Simulation summary

We ran HSE06 on Ga2SeS (space group P3m1) and found that its calculated VBM–CBM gap is 2.0 eV. In experiments on bulk Tl3AsSe3 (R3m), the band gap is 1.3 eV. We ran PBEsol on the (11-20) face of thallium arsenic selenide (Tl3AsSe3) (space group R3m) (film 9.7 angstroms in thickness) and found that its calculated VBM–CBM gap is 1.0 eV. We ran HSE06@PBE on the Mg3SSe2(11-20) surface (space group P3m1) (film 6.2 angstroms in thickness) and found that its calculated VBM–CBM gap is 3.6 eV. When the Sn2GeSeTe2(11-20) surface (space group P3m1) (film 8.7 angstroms in thickness) is calculated with HSE06@PBE, the calculated VBM–CBM gap is 1.1 eV. As measured, WSSe (P3m1) has an optical gap of 1.84 eV (film, 1 layer, photoluminescence band centre). When a 2D sheet of WSSe (space group P-3m1) (4 monolayers) is calculated with HSE06@PBE, the calculated VBM–CBM gap is 1.2 eV. We ran PBE0@PBE on the (010) face of yttrium(III) fluoride (YF3) (space group Pnma) (film 10.4 angstroms in thickness) and found that its calculated VBM–CBM gap is 10.2 eV. Experimentally, Bi2Se3 (tetradymite, R-3m) has a band gap of 0.27 eV (298 K). When orthorhombic dibismuth triselenide is calculated with HSE06@PBE, the calculated VBM–CBM gap is 1.5 eV. When a sheet of SnGeS4 is calculated with HSE03, the calculated VBM–CBM gap is 1.6 eV. We ran PBEsol+D3(BJ) on a 2D sheet of ZnMgI4 (space group P2/m) (2 monolayers) and found that its calculated VBM–CBM gap is 2.2 eV. When the HgCdSTe(11-20) surface (space group P3m1) (film 6.7 angstroms in thickness) is calculated with PBEsol, the calculated VBM–CBM gap is 1.3 eV. We ran PBEsol on In2AlAs3 (space group Cm) and found that its calculated VBM–CBM gap is 0.3 eV. We ran r²SCAN on the (11-20) surface of Al2NP (space group P3m1) (5.2 Å film) and found that its calculated VBM–CBM gap is 1.9 eV. When SnAl4SiO10 (space group Amm2) is calculated with HSE06@PBE, the calculated VBM–CBM gap is 5.5 eV. When the (010) surface of Pb2Si (space group Imm2) (6.9 Å film) is calculated with LDA, the calculated VBM–CBM gap is 0.0 eV. We ran HSEsol on the PbSnSTe(11-20) surface (space group R3m) (film 11.0 angstroms in thickness) and found that its calculated VBM–CBM gap is 0.9 eV. We ran PBEsol on the CoMgF4(010) surface (space group Cmmm) (film 13.2 angstroms in thickness) (remark: doubtful) and found that its calculated VBM–CBM gap is 0.0 eV.